{"compound": "VPdRb₂S₄", "space_group": "Fddd, No. 70", "method": "hybrid DFT (HSE06)", "calculated band gap [eV]": 0.8}
{"compound": "ordered W₀.₅Mo₀.₅S₂", "space_group": "Cmm2, No. 35", "method": "GW (G0W0 from r2SCAN)", "calculated band gap [eV]": 1.5, "experimental value": "W0.5Mo0.5S2 (alloy, P63/mmc): band gap = 1.4 eV (photoluminescence at ambient conditions)"}
{"compound": "NpLiCsBr₅", "space_group": "P1̄, No. 2", "method": "hybrid DFT (HSE06)", "calculated band gap [eV]": 3.5}
{"compound": "Pt₃PdSrB", "space_group": "P6/mmm, No. 191", "method": "DFT (r2SCAN)", "calculated band gap [eV]": 0.0}
{"compound": "FeCo₂Se₄", "space_group": "Cm, No. 8", "method": "hybrid DFT (HSE06)", "calculated band gap [eV]": 0.0}
{"compound": "Sr5Fe5O14", "space_group": "Pmmm", "method": "r2SCAN+U", "calculated band gap [eV]": 0.0}
{"compound": "PdSe₆Cl₂", "space_group": "P2₁/c, No. 14", "method": "hybrid DFT (HSE06)", "calculated band gap [eV]": 1.9}
{"compound": "FeMnTlCl₆", "space_group": "P312, No. 149", "method": "hybrid DFT (HSE06)", "calculated band gap [eV]": 2.0}
{"compound": "ordered LiAlSe₀.₅S₁.₅", "space_group": "C2, No. 5", "method": "hybrid DFT (HSE06)", "calculated band gap [eV]": 4.4}
{"compound": "ZrTeS₄", "space_group": "C2/m, No. 12", "method": "hybrid DFT (HSE06)", "calculated band gap [eV]": 1.4}
{"compound": "Rb3Mg2CdF9", "space_group": "P-3m1", "method": "hybrid DFT (HSE06)", "calculated band gap [eV]": 7.7}
{"compound": "Fe₂Mn", "space_group": "Immm, No. 71", "method": "DFT (r2SCAN)", "calculated band gap [eV]": 0.0}